C (carbon) in R$\bar{3}$, no. 148
functional: non-SCC DFTB (tight binding)
volume: 5.8 Å³/atom
lab value: C (Fd-3m): volume = 5.67 Å³/atom (323 K, diffraction)

lutetium niobium carbide (LuNbC$_2$) in R$\bar{3}$m, no. 166
functional: MACE-MPA-0 (machine-learned potential)
volume: 12.8 Å³/atom